DFT results

Formula & Space group & System & experiment & Theory & Remark & Result \\
\hline
PtSn$_{4}$ & Ccce & biaxially strained by -2.4% in the (001) plane & - & rSCAN & - & density of states within about 0.2 eV of the Fermi level 0.286 states/eV per atom \\
InSc$_{2}$BN$_{4}$ & Cm & biaxially strained by +0.75% in the (010) plane & - & DFT-PBEsol & doubtful & mean electronic relative permittivity 8.272; long-wavelength refractive index (mean over directions) 2.876 \\
Ba3HfPb2O9 & P4/mmm & - & - & DFT-r2SCAN & - & density of states within about 0.4 eV of the Fermi level 0.221 states/eV per atom \\
MnFe2Si & Fm-3m & - & - & DFT-PBE & - & density of states within about 0.2 eV of the Fermi level 1.018 states/eV per atom; mean Fermi velocity 1.324 10⁵ m/s; spin polarisation near the Fermi level 97.67 %; largest spin moment on one atom 2.430 μB \\
InGa$_{2}$P$_{2}$As & P3m1 & at a pressure of 2 GPa & - & PET-MAD-S 1.6 (machine-learned potential) & - & volume 22 Å³/atom \\
TaZrS$_{4}$ & P$\bar{6}$m2 & - & - & PBE+D3(BJ) & - & density of states within about 0.2 eV of the Fermi level 0.445 states/eV per atom \\
TaWMoSi$_{6}$ & Cm & +4.5% shear deformation between [100] and [010] & - & DFT-r2SCAN & - & density of states within about 0.2 eV of the Fermi level 0.240 states/eV per atom \\
NaCoF$_{4}$ & Cmmm & biaxially strained by -0.5% in the (001) plane & - & DFT-PBEsol & - & lattice constant a 6.856 Å; lattice constant b 7.092 Å; lattice constant c 3.135 Å; density 3.440 g/cm³; mean distance to the nearest neighbour 1.955 Å; shortest distance from F to its first shell of neighbours 1.825 Å \\
ordered Mg$_{0.4}$Zn$_{0.6}$O & R3m & -1% uniaxial deformation along [0001] & - & mBJ & - & hole mass (harmonic mean over directions) 1.410 m_e \\
ScGe$_{2}$SbTe$_{5}$ & P3m1 & biaxially strained by +0.75% in the (0001) plane & - & DFT-PBE & - & electron effective mass 0.59 m_e \\
CdMn3S4 & P-3m1 & at 1.5 GPa & - & PET-OMat-S (machine-learned potential) & - & volume 17 Å³/atom \\
hcp Sn & P63/mmc & at 1.5 GPa & - & DFT-r2SCAN & doubtful & mean Fermi velocity 13.46 10⁵ m/s \\
PtCu$_{6}$ & R$\bar{3}$m & biaxially strained by -1% in the (0001) plane & - & DFT-PBEsol & - & density of states within about 0.2 eV of the Fermi level 0.324 states/eV per atom; energy relative to the unstrained cell 2.822 meV/atom; mean in-plane stress, positive in tension -3.695 GPa \\
4H-ZnS & - & initially P63mc, polymorph 2 & ZnS (F-43m): formation enthalpy -206.1 kJ/mol & rSCAN & doubtful: it includes the strain energy of another functional's geometry & formation energy -1.0 eV/atom \\
P$_{2}$Se$_{3}$ & R$\bar{3}$m & - & - & PBE+D3(BJ) & - & elastic constant C44 25.11 GPa; Poisson's ratio (Hill average) 0.215; longitudinal speed of sound in a polycrystal 4.322 km/s; transverse speed of sound in a polycrystal 2.603 km/s; elastic Debye temperature 315.1 K \\
ordered Pt$_{2}$Ge$_{0.75}$Si$_{0.25}$ & P$\bar{6}$m2 & - & - & DFT-r2SCAN & - & calculated band gap 0.0 eV \\
La$_{3}$Y$_{3}$TaNbO$_{14}$ & P1 & biaxially strained by +1.6% in the (001) plane & - & SevenNet-0 (machine-learned potential) & - & energy relative to the unstrained cell 4.555 meV/atom; mean in-plane stress, positive in tension 3.106 GPa \\
MgCu$_{2}$SnTe$_{4}$ & I$\bar{4}$ & -1.5% uniaxial deformation along [001] & - & DFT-PBEsol & - & lattice constant a 6.198 Å; lattice constant c 12.14 Å; density 5.561 g/cm³; mean distance to the nearest neighbour 2.605 Å; shortest distance from Sn to its first shell of neighbours 2.808 Å; longest distance from Sn to its first shell of neighbours 2.808 Å \\
TaSe$_{4}$ & P4/mcc & - & - & TPSS & doubtful & density of states within about 0.2 eV of the Fermi level 0.278 states/eV per atom \\
EuSnNSb & P3m1 & - & - & SevenNet-0 (machine-learned potential) & doubtful: it relaxed to a cell whose proportions differ from the given one's by over 8%; without LO-TO splitting & highest zone-center phonon 380 cm-1 \\
KLiTe & P4/nmm & biaxially strained by +2% in the (001) plane & - & SevenNet-l3i5 (machine-learned potential) & - & lowest optical phonon at the zone centre (negative if imaginary) 60.56 cm⁻¹ \\
ZrCoSi$_{2}$ & P4/mmm & - & - & DFT-PBE & - & density of states within about 0.2 eV of the Fermi level 0.648 states/eV per atom; mean Fermi velocity 3.862 10⁵ m/s \\
GaBP$_{2}$ & P3m1 & biaxially strained by +1% in the (0001) plane & - & HSE06@PBE & - & calculated smallest direct gap 1.745 eV \\
ThZr$_{2}$O$_{6}$ & C2/m & lattice parameters set to ThTi$_{2}$O$_{6}$ values & - & rVV10 & - & calculated smallest direct gap 4.683 eV \\
Cd3Pb & R-3m & - & - & LAK & - & volume 28 Å³/atom \\
ordered Sn$_{0.25}$Si$_{0.75}$O$_{2}$ & C2 & - & - & DFT-PBE & doubtful: it includes the strain energy of another functional's geometry & formation energy -2.3 eV/atom \\
Mn2PtNi5 & Cmmm & +1% uniaxial strain along [100] & - & DFT-PBEsol & - & calculated band gap 0.0 eV \\
TiNbB$_{4}$ & P6/mmm & - & - & DFT-r2SCAN & - & calculated band gap 0.0 eV \\
ordered BaZr$_{0.5}$Ti$_{0.5}$O$_{3}$ & P4/mmm & biaxially strained by -2.4% in the (110) plane & - & DFT (LDA) & - & calculated smallest direct gap 2.297 eV \\
CaSn & Cmcm & - & - & PBE+D3(BJ) & doubtful & mean Fermi velocity 4.193 10⁵ m/s \\
RbCuAlN2 & P-4m2 & +1% biaxial strain in the (001) plane, other dimensions held & - & AM05 & - & density of states within about 0.2 eV of the Fermi level 0.611 states/eV per atom; spin polarisation near the Fermi level 14.61 %; largest spin moment on one atom 0.149 μB \\
hexagonal Na$_{3}$Sb & - & +3% uniaxial deformation along [1$\bar{1}$00] & unstrained Na3Sb (P63/mmc): volume 29.48 Å³/atom (diffraction) & DFT-PBEsol & - & volume 29 Å³/atom \\